{"formula": "Mn7Pt2I14", "sg": "P-3", "xc": "r2SCAN+U+rVV10", "remark": "the magnetic order is undecided", "largest atomic moment [μB]": 4.63, "magnetisation [T]": 0.08, "lead of parallel spins over the best other order [meV per magnetic atom]": -5}
{"formula": "La2FeIr2", "sg": "Cmce", "xc": "DFT (r2SCAN)", "largest atomic moment [μB]": 3.00, "magnetisation [T]": 0.00, "size of the spin polarisation at Fermi level [%]": 0.00, "lead of parallel spins over the best other order [meV per magnetic atom]": -49.6}
{"formula": "CoNi3Ga4", "sg": "Im-3m", "xc": "DFT (r2SCAN)", "largest atomic moment [μB]": 1.36, "magnetisation [T]": 0.21, "size of the spin polarisation at Fermi level [%]": 18, "lead of parallel spins over the best other order [meV per magnetic atom]": 10}
{"formula": "Cr2FeC6Sb2Te2", "sg": "P-3m1", "xc": "DFT (r2SCAN)", "remark": "the magnetic order is undecided", "largest atomic moment [μB]": 3.32, "magnetisation [T]": 0.44, "size of the spin polarisation at Fermi level [%]": 34, "lead of parallel spins over the best other order [meV per magnetic atom]": 0.1}
{"formula": "TiV2Tc2Co", "sg": "Pmma", "xc": "DFT (r2SCAN)", "remark": "the magnetic order is undecided", "largest atomic moment [μB]": 1.45, "magnetisation [T]": 0.00, "size of the spin polarisation at Fermi level [%]": 0.00, "lead of parallel spins over the best other order [meV per magnetic atom]": -4}
{"formula": "Sr5PbIr4O18", "sg": "P1", "xc": "DFT (r2SCAN)", "largest atomic moment [μB]": 0.96, "magnetisation [T]": 0.00, "lead of parallel spins over the best other order [meV per magnetic atom]": -100}
{"formula": "CaNiPt4", "sg": "P-6m2", "xc": "DFT (r2SCAN)", "largest atomic moment [μB]": 0.48, "magnetisation [T]": 0.00, "size of the spin polarisation at Fermi level [%]": 0.00, "lead of parallel spins over the best other order [meV per magnetic atom]": -4}
{"formula": "Cu3Be5Fe2O5", "sg": "P3m1", "xc": "DFT (r2SCAN)", "remark": "the magnetic order is undecided", "largest atomic moment [μB]": 3.07, "magnetisation [T]": 0.54, "size of the spin polarisation at Fermi level [%]": 51, "lead of parallel spins over the best other order [meV per magnetic atom]": 0.0}
{"formula": "NaLa10Ni2Ru8Si8O", "sg": "Amm2", "xc": "DFT (r2SCAN)", "remark": "the magnetic order is undecided", "largest atomic moment [μB]": 0.10, "magnetisation [T]": 0.02, "size of the spin polarisation at Fermi level [%]": 2}
{"formula": "Ca12Cr11TaO48", "sg": "C222", "xc": "r2SCAN+U", "remark": "the magnetic order is undecided", "largest atomic moment [μB]": 0.18, "size of the spin polarisation at Fermi level [%]": 100}
{"formula": "Co2Ni8Ge", "sg": "C2/m", "xc": "DFT (r2SCAN)", "largest atomic moment [μB]": 2.03, "magnetisation [T]": 0.81, "size of the spin polarisation at Fermi level [%]": 62, "lead of parallel spins over the best other order [meV per magnetic atom]": 12}
{"formula": "Th2MoO5", "sg": "I4/m", "xc": "DFT (r2SCAN)", "largest atomic moment [μB]": 0.64, "magnetisation [T]": 0.00, "lead of parallel spins over the best other order [meV per magnetic atom]": -97}
{"formula": "Bi7Ni4PO24", "sg": "Pmm2", "xc": "r2SCAN+U", "largest atomic moment [μB]": 1.69, "magnetisation [T]": 0.00, "size of the spin polarisation at Fermi level [%]": 0.00, "lead of parallel spins over the best other order [meV per magnetic atom]": -11}
{"formula": "CuV2O6", "sg": "Pbam", "xc": "r2SCAN+U+rVV10", "largest atomic moment [μB]": 0.72, "magnetisation [T]": 0.00, "lead of parallel spins over the best other order [meV per magnetic atom]": -10, "lab value": "CuV2O6 (triclinic, P-1): ordered moment = 0.72 μB (for Cu, 0 K, powder neutron diffraction with NMR extrapolation)"}
{"formula": "Ti3N4", "sg": "Pm-3m", "xc": "r2SCAN+rVV10", "largest atomic moment [μB]": 0.28, "magnetisation [T]": 0.12, "size of the spin polarisation at Fermi level [%]": 58, "lead of parallel spins over the best other order [meV per magnetic atom]": 15}
{"formula": "Ni(HCO2)2·2H2O", "sg": "P2_1/c", "xc": "r2SCAN+U", "largest atomic moment [μB]": 1.74, "magnetisation [T]": 0.00, "lead of parallel spins over the best other order [meV per magnetic atom]": -3}
{"formula": "Co2MnAl", "sg": "Fm-3m", "xc": "DFT (r2SCAN)", "largest atomic moment [μB]": 2.86, "magnetisation [T]": 1.06, "size of the spin polarisation at Fermi level [%]": 37, "lead of parallel spins over the best other order [meV per magnetic atom]": 40, "lab value": "saturation magnetisation = 0.988 T (bulk)"}
{"formula": "Sr2C", "sg": "P4_2/mnm", "xc": "r2SCAN+D3", "largest atomic moment [μB]": 0.10, "magnetisation [T]": 0.01, "size of the spin polarisation at Fermi level [%]": 47}
{"formula": "Na2AgMoCl6", "sg": "P-31c", "xc": "r2SCAN+rVV10", "largest atomic moment [μB]": 2.05, "magnetisation [T]": 0.00, "lead of parallel spins over the best other order [meV per magnetic atom]": -3}
{"formula": "Ru3Zn2Si", "sg": "P-3m1", "xc": "DFT (r2SCAN)", "largest atomic moment [μB]": 0.51, "magnetisation [T]": 0.21, "size of the spin polarisation at Fermi level [%]": 34, "lead of parallel spins over the best other order [meV per magnetic atom]": 4}
{"formula": "Mn3FeSi4", "sg": "R3", "xc": "DFT (r2SCAN)", "largest atomic moment [μB]": 2.11, "magnetisation [T]": 0.91, "size of the spin polarisation at Fermi level [%]": 53, "lead of parallel spins over the best other order [meV per magnetic atom]": 55}
{"formula": "MnIn2O4", "sg": "Fd-3m", "xc": "r2SCAN+U", "largest atomic moment [μB]": 4.15, "magnetisation [T]": 0.00, "lead of parallel spins over the best other order [meV per magnetic atom]": -11}
{"formula": "Cu3Nb2O8", "sg": "P-1", "xc": "r2SCAN+U", "largest atomic moment [μB]": 0.71, "magnetisation [T]": 0.00, "lead of parallel spins over the best other order [meV per magnetic atom]": -7, "lab value": "ordered moment = 0.89 μB (triclinic, polar helicoidal magnetic phase, powder, for Cu, 1.6 K)"}
{"formula": "TcTe7S4O27F", "sg": "P1", "xc": "r2SCAN+rVV10", "remark": "the magnetic order is undecided", "largest atomic moment [μB]": 2.25, "magnetisation [T]": 0.08, "lead of parallel spins over the best other order [meV per magnetic atom]": 0.0}
{"formula": "TiTa2Tl", "sg": "P4/nmm", "xc": "DFT (r2SCAN)", "largest atomic moment [μB]": 0.79, "magnetisation [T]": 0.00, "size of the spin polarisation at Fermi level [%]": 0.00, "lead of parallel spins over the best other order [meV per magnetic atom]": -18.6}
{"formula": "NbMoO4", "sg": "P-1", "xc": "DFT (r2SCAN)", "largest atomic moment [μB]": 1.01, "magnetisation [T]": 0.00}
{"formula": "Li2MgMn3O8", "sg": "P4_332", "xc": "DFT (r2SCAN)", "largest atomic moment [μB]": 2.51, "magnetisation [T]": 0.77, "lead of parallel spins over the best other order [meV per magnetic atom]": 3, "lab value": "ordered moment = 3 μB (cation-ordered cubic spinel, powder, for Mn, 1.8 K, SQUID magnetisation isotherm up to 7 T), net moment = 0.643 μB/atom (roughly, at 1.8 K, by magnetisation measurements, on a polycrystal)"}
{"formula": "PaSnGe", "sg": "Cmcm", "xc": "DFT (r2SCAN)", "largest atomic moment [μB]": 0.81, "magnetisation [T]": 0.00, "size of the spin polarisation at Fermi level [%]": 0.00, "lead of parallel spins over the best other order [meV per magnetic atom]": -8}
{"formula": "CuB2O4", "sg": "Pccn", "xc": "DFT (r2SCAN)", "largest atomic moment [μB]": 0.69, "magnetisation [T]": 0.00, "lead of parallel spins over the best other order [meV per magnetic atom]": -21}
{"formula": "KMoN2", "sg": "C2/c", "xc": "r2SCAN+rVV10", "largest atomic moment [μB]": 0.23, "magnetisation [T]": 0.00, "lead of parallel spins over the best other order [meV per magnetic atom]": -20}
{"formula": "Ti2S3", "sg": "P6_3/mmc", "xc": "r2SCAN+rVV10", "remark": "the magnetic order is undecided", "largest atomic moment [μB]": 0.61, "magnetisation [T]": 0.00, "size of the spin polarisation at Fermi level [%]": 0.00, "lead of parallel spins over the best other order [meV per magnetic atom]": -2}
{"formula": "defect pyrochlore CsW2O6", "xc": "DFT (r2SCAN)", "largest atomic moment [μB]": 0.23, "magnetisation [T]": 0.08, "lead of parallel spins over the best other order [meV per magnetic atom]": 11}